With HISS, we obtain for HfFe2Al (Fm-3m) (-2% uniaxial strain along [110]) a magnetic moment per atom of 0.25 μ_B/atom.

Calculations on Zr3V3Ir2 (Pmm2, No. 25) with PBEsol (remark: without LO-TO splitting) yield a highest phonon wavenumber at q = 0 (without LO–TO splitting) of 302 1/cm.

Calculations on GaIn3N2Sb2 (Pm, No. 6) (uniaxially strained by +1.2% along [001]) with MACE-MPA-0 (machine-learned potential) (remark: doubtful: it relaxed to a cell whose proportions differ from the given one's by over 8%) yield an average volume per atom of 24.1 Å^3/atom.

With HSE06, we obtain for K2TlPO4 (Imm2) (+1.5% biaxial strain in the (001) plane) a calculated band gap of 5.07 eV.

With r2SCAN, we obtain for PtIrNi2Al4 (Amm2, No. 38) a density of states within about 0.2 eV of the Fermi energy of 0.342 states/eV per atom.

Calculations on V5Se2S2 (C2/m) (+3.6% biaxial strain in the (001) plane) with r2SCAN yield an average volume per atom of 15.6 Å^3/atom.

Calculations on Pd2HfGe2 (I4/mmm, No. 139) (lattice fixed to that of Co2HfGe2) with MS2 yield a density of states within about 0.2 eV of the Fermi energy of 0.465 states/eV per atom.

Calculations on WCo7 (Fm-3m) (+2% biaxial strain in the (001) plane) with EAM (force field) yield an average volume per atom of 11.9 Å^3/atom.

With PET-OMat-S (machine-learned potential), we obtain for a two-dimensional structure of TaSSe (uniaxially strained by +2% along a shortest lattice vector) a lowest zone-centre optic mode frequency (negative when imaginary) of 156.0 1/cm.

Calculations on Fe2As2O7 (P21/c, No. 14) with MACE-MPA-0 (machine-learned potential) (remark: doubtful: it relaxed to a cell whose proportions differ from the given one's by over 8%) yield a lowest zone-centre optic mode frequency (negative when imaginary) of 41.17 1/cm.

Calculations on L21 TiFe2Sn with SG4 yield a density of states within about 0.2 eV of the Fermi energy of 0.251 states/eV per atom, a ⟨v_F⟩ of 1.498 10⁵ m/s, a modulus of rigidity (Hill average) of 119.3 GPa, an E_VRH of 300.1 GPa, a C11 of 362.1 GPa and a C12 of 127.8 GPa.

Calculations on LaInS3 (Cmc21, No. 36) with PET-OMAD-S+D3(BJ) (machine-learned potential) yield an average volume per atom of 26.1 Å^3/atom.

Calculations on BiSbSe3 (Cm, No. 8) with MS1 (remark: doubtful: it includes the strain energy of another functional's geometry) yield a formation energy per atom of -0.24 eV per atom.

With SOGGA, we obtain for Rb2SiSb2 (Ibam, No. 72) a calculated lowest direct band-gap energy E_dir of 0.711 eV.

With PBEsol, we obtain for Pb6CdS7 (I4/mmm, No. 139) a formation energy per atom of -0.55 eV per atom.

Calculations on In4GaB2P7 (Imm2) with PBEsol yield a strong optical absorption onset E_onset at 10 μm⁻¹ of 1.995 eV, a R at 589 nm of 39.64 %, a refractive index at 589 nm of 4.312, a k at 589 nm of 0.597, a refractive index at 193 nm of 1.221 and a k at 193 nm of 2.578.

Calculations on LiAgGa2Se4 (I-4, No. 82) with LDA (remark: doubtful: it includes the strain energy of another functional's geometry) yield a formation energy per atom of -0.63 eV per atom.

With HSE06, we obtain for GeAt2 (P63mc) (on the lattice of SnAt2) a calculated band gap of 1.92 eV.

Calculations on rubidium dibromoiodide (R-3m, No. 166) with MS1 (remark: doubtful) yield a hole effective mass m_h* harmonically averaged over directions of 2.386 mₑ.

With HSE06, we obtain for tetragonal TiRh (+3% uniaxial deformation along [001], cell otherwise fixed) a ⟨v_F⟩ of 5.715 10⁵ m/s.

With MACE-MPA-0 (machine-learned potential), we obtain for Ag2CaSiSSe3 (Cm, No. 8) a bulk modulus of 33 GPa.

With r2SCAN, we obtain for CdMnSn (P4/nmm) (remark: not the ground state) a formation energy per atom of -0.01 eV per atom.

With PBEsol, we obtain for BaCaMn8As4 (P2/m, No. 10) (remark: doubtful: the cells may be in different spin or electronic states, so their differences needn't come from the stated change) a magnetic moment per atom of 0.52 μ_B/atom.

Calculations on MnNi3Pt (I4mm, No. 107) with MACE-MPA-0 (machine-learned potential) (remark: not the ground state; without LO-TO splitting) yield a highest phonon wavenumber at q = 0 (without LO–TO splitting) of 221 1/cm.

Calculations on CClN (R3m, No. 160) with AFQMC yield a cohesive energy E_c of 4.248 eV per atom.

With mBEEF, we obtain for Sc9Al3N2 (P-3m1, No. 164) (-1.5% isotropic strain within the (0001) plane) a calculated band gap of 0.00 eV.

Calculations on hexagonal molybdenum disilicide (-0.8% isotropic strain within the (10-10) plane) with BEEF-vdW yield a strain-induced change in total energy of 2.854 meV per atom and an avg. in-plane stress (+ = tension) of -4.076 GPa.

Calculations on LaCuO3 (R-3c, No. 167) (+1% isotropic strain within the (0001) plane) with r2SCAN yield an average volume per atom of 11.6 Å^3/atom. Measurements on unstrained LaCuO3 (R-3c) find a volume of 11.54 Å³/atom (diffraction).

Calculations on ZrTiPd2Si4 (Pm, No. 6) (+0.75% isotropic strain within the (001) plane) with r2SCAN yield an average volume per atom of 15.7 Å^3/atom.

Calculations on Pd3Se2 (Cmcm, No. 63) with PBEsol yield an average volume per atom of 16.8 Å^3/atom.

With PET-OMat-S (machine-learned potential), we obtain for Cu4InSn2Sb (Pmm2, No. 25) (remark: without LO-TO splitting) a highest phonon wavenumber at q = 0 (without LO–TO splitting) of 183 1/cm.

With r2SCAN+D3(BJ), we obtain for Hf2Ti2SnS10 (C2/m, No. 12) (+1.6% isotropic strain within the (100) plane) an average electron effective mass of 0.77 mₑ.